Computed values

Formula	Space group	Theory	Shear modulus of elasticity [GPa]	Modulus of elasticity in tension [GPa]	experiment
hexagonal GdPdZn	P-62m	r²SCAN	28	76	-
triclinic Cu3Nb2O8	P-1	r2SCAN+U	55	143	-
ScCu3Ga2	P6/mmm	r²SCAN	53	138	-
orthorhombic B2BaSe4	Cccm	r2SCAN+rVV10	19	50	-
cubic Cl6Rb2Si	Fm-3m	r2SCAN+rVV10	11	27	-
NiH	Fm-3m	r²SCAN	73	197	-
triclinic AlBr6Rb	P1	r2SCAN+rVV10	4	11	-
BNb2S MAX phase	-	r²SCAN	124	307	-
trigonal Hf2N3Y	P-3m1	r²SCAN	170	412	-
hexagonal MgNi3Si2	P6_3/mmc	r²SCAN	73	186	-
tetragonal CaGeTe2	P4/mmm	r2SCAN+rVV10	29.9	74.1	-
monoclinic BaSSe2	P2_1	r2SCAN+rVV10	25	62	-
hexagonal BFe4Th	P6/mmm	r²SCAN	81	206	-
triclinic Ba2Cu2F12Nb	P-1	r2SCAN+U	20	53	-
Mn5Ti(PO4)6	P1	r2SCAN+U	55	144	-
Sr2Mn2O5	Pbam	r²SCAN	84	206	-
monoclinic Ca2MnO6Ta	P2_1/m	r2SCAN+U	85	217	-
IrGe	Pnma	GGA-PBEsol	65	174	-
α-BLi3O3	-	r²SCAN	45	114	-
cubic BN	Fm-3m	r²SCAN	326	768	BN (zincblende, F-43m): shear modulus = 399 GPa (single crystal, Brillouin scattering); BN (α, P63/mmc): Young's modulus = 84.83 GPa (ceramic, 298 K, hot-pressed, parallel to pressing direction)
orthorhombic HN2P	P2_12_12_1	r²SCAN	62	143	-
orthorhombic BaMn2O4	Pbcn	r2SCAN+U	41	107	-
SrCu2O2	I41/amd	r²SCAN	29	79	-
tetragonal Fe3Rh	P4/mmm	r²SCAN	93	241	-